Experiment gives AgGaS2 (I-42d) a highest zone-centre phonon of 368 cm⁻¹ (a transverse E mode). According to DFT-r2SCAN, AgGaS$_{2}$ (P3m1) (remark: without LO-TO splitting) has a highest-frequency Γ mode without LO–TO splitting of 367 cm⁻¹.

According to DFT-PBEsol, CoPdGe$_{2}$Si$_{2}$ (R$\bar{3}$m) (remark: without LO-TO splitting) has a highest-frequency Γ mode without LO–TO splitting of 316 cm⁻¹.